Computed values

ordered Ga0.4Al0.6N (space group R3m), -3.6% biaxial strain in (0001), no Poisson relaxation
functional: DFT (LDA)
computed minimum vertical band gap: 3.450 eV
experimental value: Ga0.4Al0.6N (alloy, P63mc): band gap = 5.0 eV (film, 10 K, band-edge photoluminescence peak)

BCdLiO3 (space group P-1)
functional: M06-2X
computed minimum vertical band gap: 7.276 eV

AsGa4In2NP4 (space group P1), +0.5% biaxial strain parallel to (100)
functional: DFT-HSE06
computed minimum vertical band gap: 1.008 eV
strain energy: 0.510 meV atom⁻¹
⟨σ∥⟩ (tension positive): 0.790 GPa

AuF4Na (space group I4/mcm)
functional: DFT-HSE06
computed minimum vertical band gap: 4.451 eV